crystal; space group; case; theory; result; measured
LiNi2ScO4; Cmmm; -; r2SCAN; ΔEf -2.2 eV atom⁻¹; -
Ti3N4 (titanium(IV) nitride); I4/mmm, no. 139; -; r2SCAN; mean atomic volume 10 Å³ per atom; -
SrF2 (strontium fluoride); P4_2/mnm, no. 136; -; r2SCAN; total magnetic moment per atom 0.0 μB/atom; -
Ni6Si2B; P-62m, no. 189; -; r2SCAN; total magnetic moment per atom 0.0 μB/atom; -
CsFeF3; I4/mcm; -; r2SCAN+U; "largest atomic magnetic moment 3.44 Bohr magnetons; saturation magnetisation μ_0M_s 0.00 T; ferromagnetic stabilization energy relative to the lowest competing magnetic order -25 meV per magnetic atom"; CsFeF3 (6H hexagonal perovskite, P63/mmc): saturation moment per atom = 0.262 μB (4.2 K)
Y2Tc3NiB4; P-4m2, no. 115; nonmagnetic calculation; r2SCAN+rVV10; ΔEf -0.4 eV atom⁻¹; -
cubic BaZrO3; Pm-3m; -; HSE06; computed smallest direct gap 4.97 eV; smallest direct gap = 4.86 eV (cubic perovskite, UV-visible transmittance)
2H-strontium nickelate; -; -; PBE; ΔEf -1.7 eV atom⁻¹; -